Rb2Cu2Si8O19 (P21/m): theory against experiment

Volume. Calculations give 15.27 Å³/atom with r²SCAN and 15.29 Å³/atom with r2SCAN+U. Measurements give 15.23 Å³/atom (diffraction).